Computed values

Calculations on CaPb2Zr3O9 [#38] ([010] axis strained uniaxially by -2%) with DFT (PBEsol) yield a volume of 14.2 Å³ per atom. With HSE06 hybrid DFT, we obtain for Ga6P5As [P3m1] a calculated band gap of 1.73 eV. With MACE-MPA-0 (machine-learned potential), we obtain for orthorhombic RhGe an E_form of -0.57 eV atom⁻¹. When RhGe (Pnma) is measured, the formation enthalpy is -113.8 kJ/mol (direct synthesis calorimetry). With DFT (PBE), we obtain for Ba2TiSnO6 [#123] an E_form of -2.61 eV atom⁻¹. With revPBE, we obtain for PtNiSi2 [Pmn21] (-0.8% biaxial strain in the (100) plane) a mean density of states in a window of roughly ±0.2 eV centred on E_F of 0.283 states/eV per atom. With DFT (PBEsol), we obtain for BaSrHfSnO6 [#131] (-4.5% biaxial strain parallel to (001), zero out-of-plane strain) (remark: doubtful) a hole effective mass (harmonic mean over directions) of 1.095 m_0. Calculations on InBNP [#160] with PBE+D3(BJ) yield an E_form of -0.20 eV atom⁻¹. With DFT (PBEsol), we obtain for La3Sn [#221] a compression modulus of 49 GPa. Calculations on HfZrO4 [#115] with GW (G0W0@PBE) yield a calculated smallest direct gap of 5.917 eV. With DFT (PBEsol), we obtain for NaCrO2 [#12] (at a pressure of 12 GPa) a magnetization M of 0.00 Bohr magnetons per atom. With DFT-LDA, we obtain for rocksalt AlP a Fermi-level density of states of 0.352 states/eV per atom and an average Fermi velocity of 6.528 10⁵ m/s. With DFT (PBE), we obtain for BaYAs [#139] (under biaxial strain of +2% in the (110) plane) a strain along the (110) plane normal of -0.747 %. Calculations on RuAl2 [I4/mmm] with r2SCAN meta-GGA (remark: without LO-TO splitting) yield an ω_max(Γ) of 452 1/cm. Calculations on Hg2Zn5S6Se [#160] (under biaxial strain of -1.5% in the (0001) plane) with WC yield a volume of 21.2 Å³ per atom. With DFT (PBE), we obtain for Sc2GaN3 [#12] a minimum first-shell distance around Ga of 2.143 Å and a maximum first-shell Ga–neighbour separation r_max of 2.281 Å. Calculations on LiNbO3-type ZnGeO3 [#161] with DFT (PBEsol) yield a volume of 9.6 Å³ per atom. Calculations on Sr2AsF [#123] with DFT-LDA (remark: without LO-TO splitting) yield an ω_max(Γ) of 257 1/cm. Calculations on WMo3S7Se [#156] (+2% biaxial strain parallel to (0001), zero out-of-plane strain) with DFT (PBEsol) (remark: doubtful: the gap is so narrow that the bands may be inverted) yield a hole effective mass (harmonic mean over directions) of 0.820 m_0. Calculations on ZrGa12 [Fm-3m] with RPBE yield a mean density of states in a window of roughly ±0.4 eV centred on E_F of 0.387 states/eV per atom. With rSCAN, we obtain for WC-type VN (remark: doubtful) a mean density of states in a window of roughly ±0.2 eV centred on E_F of 0.125 states/eV per atom. Calculations on TaTi3Si4 [#47] (under biaxial strain of +3% in the (001) plane) with DFT (PBE) yield a mean density of states in a window of roughly ±0.2 eV centred on E_F of 0.619 states/eV per atom. Calculations on MgZn3O4 [#156] with GW (G0W0@PBEsol) yield a calculated band gap of 2.38 eV. Measurements on MgZn3O4 (alloy, P63mc) find a band gap of 3.83 eV (film, optical absorption). Calculations on RuCuAl2 [#123] with DFT-LDA (remark: without LO-TO splitting) yield an ω_max(Γ) of 418 1/cm. Calculations on BiAlSb2Te6 [#160] (+2.4% biaxial strain parallel to (0001), zero out-of-plane strain) with r2SCAN+D3(BJ) yield a mean nearest-neighbour distance of 2.996 Å, a minimum first-shell distance around Al of 2.807 Å and a maximum first-shell Al–neighbour separation r_max of 3.040 Å.